Crystal & Space group & Case & Theory & Remark & Computed band-gap energy [eV] & measured \\
\hline
Ti2Sn3O10 & Cmmm & +3% shear strain between [001] and [010] & LDA & - & 1.37 & - \\
LiCu3Ru2S6 & C2/m & - & rev-vdW-DF2 & - & 0.00 & - \\
Ge2BiSb3Te8 & Cm & at 4.5 GPa & GGA-PBE & - & 0.00 & - \\
K2AgSbI6 & Fm-3m & - & GLLB-SC & - & 0.74 & - \\
NbS$_{2}$ & - & free-standing 2D crystal & GGA-PBE & - & 0.00 & - \\
rhombohedral Al$_2$GaInO$_6$ & R32 & ordered, space group R32, 0% unlike pairs & GGA-PBEsol & - & 3.09 & - \\
tetragonal FeMn$_{2}$CGe & No. 123 & keeping the FeMn$_{2}$CSn lattice & GGA-PBE & - & 0.00 & - \\
In2CO & R3m & - & HSE & - & 0.00 & - \\
rhombohedral CaCo$_{2}$ZrO$_{6}$ & No. 155 & at 4.5 GPa & GGA-PBE & - & 0.39 & - \\
cubic Cs$_{2}$KInI$_{6}$ & No. 225 & biaxial ε$_{∥}$ = -1.2%, (001) plane & HSE06@PBE & - & 2.14 & - \\
orthorhombic Bi$_{2}$TiFeO$_{6}$ & No. 38 & biaxial ε$_{∥}$ = -3%, (001) plane & GGA-PBE & doubtful: the gap is so narrow that the bands may be crossed or inverted & 0.09 & - \\
Ge2C3 & R3m & -3% biaxial strain in the (0001) plane & rVV10 & - & 0.00 & - \\
orthorhombic In$_{2}$Al$_{2}$N$_{3}$P & No. 25 & [100] axis strained uniaxially by -1.5% & PBE+D4 & - & 0.00 & - \\
tetragonal Mn$_{3}$SnO & No. 115 & - & HSE & - & 0.00 & - \\
cinnabar-type HgSe & P3221 & on the lattice of HgS & HSE & - & 1.10 & unstrained HgSe (F-43m): band gap = 0.0 eV (zero-gap material) \\
rhombohedral LiAsO$_{3}$ & No. 167 & biaxial ε$_{∥}$ = +1.5%, (0001) plane & HSE06@PBE & - & 4.22 & - \\
rhombohedral BaAl$_{2}$TiO$_{6}$ & No. 155 & - & HSE & - & 2.80 & - \\
orthorhombic GaB$_{5}$N$_{3}$P$_{3}$ & No. 38 & at 1 GPa & GFN1-xTB (tight binding) & - & 0.00 & - \\
KNbO3 & Amm2 & - & GGA-PBE & - & 2.32 & - \\
Hf2TiN3 & C2/m & C2/m order & LDA & - & 0.00 & - \\
PbZnO2 & P4mm & at 6 GPa & revTPSS & - & 1.09 & - \\
tetragonal SbTe$_{4}$ & No. 124 & - & LDA+SOC & - & 0.00 & - \\
zinc-blende HfC & F-43m & at 4 GPa & HSE06@PBE & doubtful: the step to a band edge, which was taken from another method's bands, may not hold here & 0.84 & - \\
ZnTe & - & biaxial ε$_{∥}$ = +1%, (001) plane & HSE06@PBE & - & 2.13 & unstrained ZnTe (F-43m): band gap = 2.26 eV (bulk) \\
trigonal Cu$_{2}$InAlO$_{4}$ & No. 164 & - & revPBE & - & 0.63 & - \\
rhombohedral ZrSn$_{3}$S$_{8}$ & No. 166 & - & GLLB-SC & - & 1.71 & - \\
hexagonal CoTaSe$_{2}$Te$_{2}$ & No. 187 & - & rVV10 & - & 0.00 & - \\
orthorhombic CsCu$_{2}$Cl$_{3}$ & No. 63 & - & GLLB-SC & - & 4.63 & CsCu2Cl3 (Cmcm): optical gap = 4.33 eV (film, 90 K, optical absorption) \\
cubic SrSeO$_{4}$ & No. 216 & - & GGA-PBE & - & 2.93 & - \\
monoclinic ZrSnS$_{2}$Se$_{2}$ & No. 5 & - & PBE0@PBE & - & 2.75 & - \\
tetragonal Fe$_{3}$SeTe$_{2}$ & No. 99 & - & PBE+D3(BJ) & - & 0.00 & - \\
Si4GeSn3 & Cm & - & GGA-PBE & doubtful: so small a gap may close between the k-points & 0.08 & - \\